Calculated properties

Task: estimate the r²SCAN+U result for Cs₃Co₂O₅ (Pm).
Answer: crystal density 4.80 g cm⁻³

Task: estimate the DFT-PBE result for Fe₃CoB₄ (Pm).
Answer: formation energy from the elements -0.4 eV per atom

Task: estimate the HSEsol result for K2NiF4-type Rb₂ZnF₄ (I4/mmm).
Answer: magnetic moment per atom 0.0 μB per atom

Q: What does DFT (r2SCAN) give for Tl₂FeS₅ (C2)?
A: The formation energy from the elements is -0.3 eV per atom.

Task: estimate the hybrid DFT (HSE06) result for LiBe(CO₃)F (R3).
Answer: calculated smallest valence-to-conduction band separation at the same k-point 8.51 eV

Q: What does r²SCAN+U give for CoFeCl₅ (C2/m)?
A: The crystal density is 2.94 g cm⁻³ and the E_hull (compound itself excluded from the hull) is 21 meV/atom.

Q: What does PET-MAD corrected by r²SCAN, by classical dynamics at 300 K give for AlVO₄ (I4̄) (temperature: 800)?
A: The linear thermal expansion coefficient at 300 K from molecular dynamics with a DFT-corrected potential is -33.0 10⁻⁶/K.

Q: What does r²SCAN+D4 give for Rh₂TeBr₅ (P1̄)?
A: The volume per atom is 26 Å³/atom.

Task: estimate the DFT (r2SCAN) result for fluorite-type PtGa2 (Fm-3m).
Answer: crystal density 10.63 g cm⁻³, E_coh per atom 4.42 eV per atom and total DOS at the Fermi energy 0.36 per eV per atom

Q: What does DFT (r2SCAN) give for Bi₄Si₃O₁₂ (P4̄3m) (spin polarisation off)?
A: The formation energy from the elements is -1.9 eV per atom.

Q: What does PBEsol+U+V (U and V by linear response) give for NaCrO2 (I-4) (element: Cr)?
A: The maximum local magnetic moment (PBEsol+U+V) is 3.01 μB.

Q: What does hybrid DFT (HSE06) give for Rb₄Fe₃Cl₁₂ (I4/mmm)?
A: The magnetic moment per atom is 0.0 μB per atom.

Q: What does r²SCAN+U give for Mn2GeO4 (Imma)?
A: The volume per atom is 11 Å³/atom.

Task: estimate the DFT-PBE result for ordered K₂.₅Li₀.₅OI (Pbam).
Answer: calculated bandgap 1.6 eV

Q: What does DFT (r2SCAN) give for Mn₂CoGe₂ (Pmma)?
A: The formation energy from the elements is -0.2 eV per atom.

Task: estimate the DFT-PBE result for Y₂Ti₅AlGe₂ (I4/mmm).
Answer: volume per atom 19 Å³/atom

Q: What does hybrid DFT (HSE06) give for LiS·H2O (Immm)?
A: The calculated smallest valence-to-conduction band separation at the same k-point is 3.60 eV.

As measured, MnF3 (C2/c) has a density of 3.701 g/cm³ (monoclinic, VF3 type, powder, 291 K, X-ray diffraction) and a cohesive energy of 4.12 eV per atom (heats of formation).
Task: estimate the r²SCAN+rVV10 result for MnF₃ (C2/c).
Answer: crystal density 3.84 g cm⁻³, E_hull (compound itself excluded from the hull) -82 meV/atom and E_coh per atom 4.40 eV per atom

Q: What does a learned potential, on a structure that the potential relaxed and DFT didn't give for NH₁₂AlSeO₁₂ (R3)?
A: The volume after relaxation with a machine-learning interatomic potential instead of DFT is 9.23 Å³/atom, the formation energy from a machine-learning potential on its own relaxed structure without DFT relaxation is -1.178 eV per atom and the MLP-predicted formation energy with respect to competing phases for a structure relaxed by the MLP only, without DFT is 48 meV/atom.

Q: What does hybrid DFT (HSE06) give for LiLaP₂ (P2₁/m)?
A: The calculated bandgap is 0.8 eV.

Task: estimate the r²SCAN+rVV10 result for Li3SbTe3 (P31m).
Answer: magnetic moment per atom 0.0 μB per atom

Task: estimate the DFT (r2SCAN) result for MgCo₃B₂ (P6/mmm).
Answer: magnetic moment per atom 0.0 μB per atom

Q: What does r²SCAN+D4 give for S₂O₃Cl₃ (P1̄)?
A: The calculated smallest valence-to-conduction band separation at the same k-point is 2.44 eV.

Task: estimate the DFT (r2SCAN) result for LuHfPt₂Pb (P4₂/mnm).
Answer: magnetic moment per atom 0.0 μB per atom

When UO2 (Fm-3m) is measured, the bulk modulus is 212.7 GPa (single crystal, 298 K, from ultrasonic single-crystal constants).
Q: What does r²SCAN+U give for UO₂ (Fm3̄m)?
A: The bulk modulus K is 204 GPa.

Task: estimate the hybrid DFT (HSE06) result for ThNBr (P4/nmm).
Answer: calculated bandgap 3.6 eV

Q: What does hybrid DFT (HSE06) give for RbNb(AsO₄)₂ (C2/m)?
A: The calculated bandgap is 4.1 eV.

As measured, LaOF (P4/nmm) has a volume of 16.32 Å³/atom (diffraction).
Q: What does PBEsol, at 300 K with vibrations give for tetragonal LaOF?
A: The V(300 K) from PBEsol including phonons is 15.96 Å³/atom.

Q: What does r²SCAN+U give for Na₂VCl₄ (Cmmm) (remark: the magnetic order is undecided)?
A: The magnetic moment per atom is 0.4 μB per atom.

Task: estimate the DFT-PBEsol result for Mg₂Ni₂₀B₇ (Fm3̄m).
Answer: formation energy from the elements -0.3 eV per atom

Q: What does DFT-PBE give for PrCuTe₂ (P2₁/c) (remark: 4f levels left out)?
A: The calculated bandgap is 0.5 eV.

Q: What does DFT (r2SCAN) give for MgRh₄As₂ (P4₂/mnm)?
A: The crystal density is 8.83 g cm⁻³, the E_coh per atom is 4.61 eV per atom and the total DOS at the Fermi energy is 0.42 per eV per atom.